DFT results

DFT (PBEsol) gives Fe₂S₃ in R3̄c (+3% uniaxial strain along [0001], other dimensions held) (remark: doubtful) a density of states within about 0.2 eV of the Fermi level of 0.480 states/eV per atom.
DFT (PBE) gives BiTe in R3̄m a density of states within about 0.2 eV of the Fermi level of 0.678 states/eV per atom.
DFT-LDA predicts that MnFePdNi in P4mm has a density of states within about 0.2 eV of the Fermi level of 0.820 states/eV per atom, a mean Fermi velocity of 3.178 10⁵ m/s, a spin polarisation near the Fermi level of -46.10 % and a largest spin moment on one atom of 3.443 μB.
vdW-DF-cx predicts that FePtPdNi in R3m (+2% biaxial strain in the (10-10) plane) has a density of states within about 0.2 eV of the Fermi level of 0.999 states/eV per atom, a mean Fermi velocity of 3.465 10⁵ m/s, a spin polarisation near the Fermi level of -49.85 % and a largest spin moment on one atom of 2.834 μB.
r2SCAN meta-GGA gives BaAu5 in P6/mmm a density of states within about 0.2 eV of the Fermi level of 0.456 states/eV per atom.
DFT (PBE) predicts that NbC in Fm3̄m (on the lattice of HfC) has a density of states within about 0.2 eV of the Fermi level of 0.430 states/eV per atom, a mean Fermi velocity of 7.177 10⁵ m/s, a shear modulus (Hill average) of 150.2 GPa, a Young's modulus (Hill average) of 350.9 GPa, an elastic constant C11 of 380.2 GPa and an elastic constant C12 of 74.28 GPa. Experimentally, unstrained NbC (Fm-3m) has a shear modulus of 198 GPa (room-temperature experiment of Brown et al. 1966) and a Young's modulus of 488 GPa (room-temperature experiment of Brown et al. 1966). Experimentally, unstrained NbC (rock salt, Fm-3m) has a C11 of 620 GPa (single crystal) and a C12 of 200 GPa (single crystal).
DFT (PBEsol) predicts that ordered W₀.₅Mo₀.₅N in Pmc2₁ (-1.5% biaxial strain in the (100) plane) has a density of states within about 0.2 eV of the Fermi level of 0.372 states/eV per atom, an energy relative to the unstrained cell of 11.08 meV/atom and a mean in-plane stress, positive in tension of -12.28 GPa.
DFT-LDA predicts that NiAs-type MoN has a density of states within about 0.2 eV of the Fermi level of 0.465 states/eV per atom and a mean Fermi velocity of 6.977 10⁵ m/s.
DFT (PBEsol) predicts that Sr₂TiNbO₆ in P4/mmm (remark: doubtful: the k-mesh, or the interpolation on it, may be too coarse) has a density of states within about 0.2 eV of the Fermi level of 0.203 states/eV per atom.
DFT (PBEsol) gives ordered Hf₁.₅Zr₁.₅N₂ in Cm (+2% uniaxial strain along [001], other dimensions held) a density of states within about 0.2 eV of the Fermi level of 0.453 states/eV per atom, an energy relative to the unstrained cell of 6.322 meV/atom and a uniaxial stress, positive in tension of 7.491 GPa.
DFT (PBEsol) predicts that Cu₆PbGa in Pmm2 has a density of states within about 0.2 eV of the Fermi level of 0.292 states/eV per atom.
MS2 predicts that VReSTe₃ in P3m1 (at 4 GPa) has a density of states within about 0.2 eV of the Fermi level of 0.768 states/eV per atom.
r2SCAN meta-GGA gives ordered ReS₀.₅Se₀.₅Te in P3m1 a density of states within about 0.2 eV of the Fermi level of 0.747 states/eV per atom.
DFT (PBE) gives MnP-type CrP in Pnma a density of states within about 0.2 eV of the Fermi level of 0.873 states/eV per atom.
MS2 gives Ti2W3CN4 in P3m1 a density of states within about 0.2 eV of the Fermi level of 0.395 states/eV per atom.
DFT (PBE) gives LaNbS₄ in Cm (at 2 GPa) a density of states within about 0.2 eV of the Fermi level of 0.521 states/eV per atom.